Computed values

We ran PBEsol on HfSnO3 (space group R3m) (biaxially strained by -3% in the (0001) plane) and found that its elastic strain energy is 23.96 meV/atom and its average in-plane stress (σxx + σyy)/2 (tensile > 0) is -9.033 GPa. We ran r2SCAN on CdCs2O2 (space group I4/mmm) (remark: without LO-TO splitting) and found that its ω_max(Γ) is 631 cm^-1. We ran HSE06 on ordered AgInTe0.5Se1.5 (space group C2) and found that its formation energy from the elements is -0.51 eV/atom. When RuLaBa2O6 (space group P-1) (biaxially strained by +1% in the (100) plane) is calculated with HSE06 (remark: not the ground state), the mean atomic volume is 15.7 Å^3/atom. Experiment gives unstrained RuLaBa2O6 (P-1) a volume of 15.59 Å³/atom (diffraction).